DFT results

Crystal, Space group, System, Method, Volume [Å³ per atom], experiment
Sc3AlO6, R-3, -, AM05, 11, -
SrFe2C2, I4/mmm, -, HISS, 12, -
scandium disilicide (ScSi2), Cmcm, -, r²SCAN+SOC, 17, ScSi2 (P6/mmm): volume 14.97 Å³/atom (diffraction)
Cd5Ag, P-6m2, -, HISS, 21, -
Ba2Sr2P2O, I4/mmm, -, SevenNet-0+D3(BJ) (machine-learned potential), 28, -
Eu2O2Se, P-3m1, -, HSE06, 18, -
CsRbLi4As2, Pmm2, -, PBEsol+D3(BJ), 24, -
ZnHgSSe, Cc, -, r²SCAN+D3(BJ), 24, -
TaNO, C2/m, uniaxial [001] strain of -1.5%, WC, 13, unstrained TaNO (C2/m): volume 13.51 Å³/atom (diffraction)
MgHg2S3, Cc, -, r2SCAN, 25, -
Rb2PdF5, P4/mmm, under biaxial strain of +1.2% in the (100) plane, rev-vdW-DF2, 20, -
LaCo2B2, I4/mmm, external pressure of 12 GPa, CHGNet 0.3.0 (machine-learned potential), 12, -
CuPS3, P42/mnm, -, PBEsol+U, 21, -
WAl2, Cmcm, -, optB86b-vdW, 15, -
SrIrFeGe2, I-4m2, -, r2SCAN, 19, -
3C-SiC, F-43m, -, optB86b-vdW, 10, volume 10.35 Å³/atom (diffraction)
Zr8Fe3Ni, P422, -, optB88-vdW, 19, -
CaC4S4, I41/amd, -, r2SCAN, 24, -
TiSnPtSe6, P312, external pressure of 3 GPa, optB88-vdW, 23, -
BeCuP, F-43m, -, PBEsol+D3(BJ), 12, -
MnFeCo2Ni6, Pm, -, PBEsol, 11, -
RhPdZnAl, P4mm, -, PET-MAD-S 1.6 (machine-learned potential), 14, -
Au2In3Ag, P-4m2, -, LDA, 22, -
Al3Pt, Pm-3m, -, PBEsol, 15, -